WMoO6 (P4/mmm) | r²SCAN (remark: doubtful) | electron band mass 0.23 m_e
Hg2P3Cl (C2/c), +1.6% uniaxial strain along [100] | GGA-PBEsol | maximum distance from Hg to its first-shell neighbors 2.472 Å | strain averaged over the two transverse directions -0.629 %
ordered HgS₀.₆Te₀.₄ (R3m, rhombohedral) | PET-OMat-S (machine-learned potential) | Voigt–Reuss–Hill shear modulus 13.75 GPa | VRH-averaged elastic modulus E 37.01 GPa | elastic stiffness c11 57.56 GPa | elastic stiffness c12 32.25 GPa | elastic stiffness c13 27.41 GPa | elastic stiffness c33 71.68 GPa
YSi2NbO8 (I-4) | GGA-PBE (remark: doubtful: it includes the strain energy of another functional's geometry) | E_form -2.80 eV atom⁻¹
AsGaInN (R3m, rhombohedral), under 1 GPa | rVV10 | unit-cell edge length a 3.153 Å | c-axis lattice parameter 26.36 Å | mass density 6.005 g/cm3 | ⟨d_NN⟩ 2.177 Å | smallest first-neighbour distance of gallium 1.940 Å | maximum distance from Ga to its first-shell neighbors 1.940 Å
MoReS2Se2 (P3m1) | GGA-PBE (remark: doubtful: it includes the strain energy of another functional's geometry) | E_form -0.48 eV atom⁻¹
SnBi2Te4, sheet, on the lattice of GeBi2Te4 | WC | theoretical bandgap energy 0.77 eV
LiWO3 (Pm-3m) | GGA-PBE | cell volume per atom 11.6 Å3/atom
CoRh₂ (Fm3̄m, cubic) | optB88-vdW | density of states within about 0.2 eV of the Fermi energy 1.920 states/eV per atom | average electron speed at the Fermi level 2.069 10⁵ m/s | electron spin polarization in an energy window around E_F -1.97 % | highest spin magnetic moment among all atomic sites 1.746 Bohr magnetons
Al₃La₂O₉Y (Cmmm, orthorhombic), under 3 GPa | GGA-PBEsol | theoretical bandgap energy 3.21 eV
AuGaTe₂ (C2/m, monoclinic) | r²SCAN | E_form -0.13 eV atom⁻¹
CSi7 (Amm2) | GFN1-xTB (tight binding) | cell volume per atom 19.1 Å3/atom
NTb (Fm3̄m, cubic), [111] axis strained uniaxially by +1.6% | WC (remark: doubtful) | density of states within about 0.2 eV of the Fermi energy 0.809 states/eV per atom | electron spin polarization in an energy window around E_F -82.05 %
Li₂MnN₂O₈ (P4bm, tetragonal) | PBE+U | magnetization M 0.23 μ_B/atom
ordered AlSe₀.₅S₀.₅, 2D slab, +2% in-plane biaxial strain | GGA-PBE | theoretical bandgap energy 1.94 eV
PtS (P42/mmc), +1.5% biaxial strain in the (100) plane | GGA-PBEsol | cell volume per atom 18.6 Å3/atom [expt.: unstrained PtS (P42/mmc): volume = 18.36 Å³/atom (diffraction)]
GaInO₆Sc₂ (P3̄m1, trigonal) | GGA-PBE | unit-cell edge length a 3.394 Å | c-axis lattice parameter 12.57 Å | mass density 4.905 g/cm3 | ⟨d_NN⟩ 2.081 Å
AlN₂Y (R3m, rhombohedral) | GGA-PBEsol (remark: without LO-TO splitting) | highest-frequency Γ mode without LO–TO splitting 706 cm⁻¹
TiHf2NbSi4 (Pmmm) | GGA-PBEsol | density of states within about 0.2 eV of the Fermi energy 0.523 states/eV per atom
TaNiSi (F-43m) | GGA-PBEsol | cell volume per atom 14.7 Å3/atom
ordered Sn₀.₇₅Si₀.₂₅O₂ (P2/m, monoclinic), under 5 GPa | r²SCAN | maximum distance from Si to its first-shell neighbors 1.913 Å | volume strain ε_V -2.070 %
ordered GeSe₀.₅S₀.₅ (P4/mmm, tetragonal) | GGA-PBE (remark: without LO-TO splitting) | highest-frequency Γ mode without LO–TO splitting 125 cm⁻¹
AgCo₂ (P3̄m1, trigonal) | PET-OMat-S (machine-learned potential) | cell volume per atom 13.3 Å3/atom
As₂Ga₂Li (Cmmm, orthorhombic) | PET-OMAD-S (machine-learned potential) (remark: without LO-TO splitting) | highest-frequency Γ mode without LO–TO splitting 382 cm⁻¹
lonsdaleite-type Sn | GGA-PBEsol | density of states within about 0.2 eV of the Fermi energy 0.065 states/eV per atom
NaSH (Pbcm) | SevenNet-l3i5 (machine-learned potential) | cell volume per atom 17.2 Å3/atom
In2ScAlO6 (Cm), -1% uniaxial strain along [100] | GGA-PBE | unit-cell edge length a 11.61 Å | unit-cell edge length b 3.184 Å | c-axis lattice parameter 6.819 Å | mass density 5.418 g/cm3 | ⟨d_NN⟩ 1.996 Å | smallest first-neighbour distance of aluminum 1.827 Å
O₈Si₃Ti (R3̄m, rhombohedral), R3̄m configuration, 38% heteroatomic pairs | SevenNet-0+D3(BJ) (machine-learned potential) | total energy with respect to the R3m configuration with 50% unlike-atom pairs 3.601 meV per atom
BiFMo (P6̄m2, hexagonal) | rev-vdW-DF2 | density of states within about 0.2 eV of the Fermi energy 0.781 states/eV per atom | electron spin polarization in an energy window around E_F 48.79 % | highest spin magnetic moment among all atomic sites 1.767 Bohr magnetons
C₂HfMo (P4/mmm, tetragonal) | PET-MAD-S 1.6 (machine-learned potential) | elastic stiffness c44 100.8 GPa | Poisson's ratio ν_H in the Hill approximation 0.286 | polycrystalline longitudinal sound velocity 6.340 km/s | S-wave velocity of the polycrystalline material 3.471 km/s | elastic-constant Debye temperature T_D 514.7 K
SbScSe₂Te, 2D slab | HSE | theoretical minimum direct energy gap 1.800 eV
Sr2TiMnO6 (P4/mmm), +1.6% biaxial strain in the (001) plane, other dimensions held | SCAN (remark: not the ground state) | magnetization M 0.30 μ_B/atom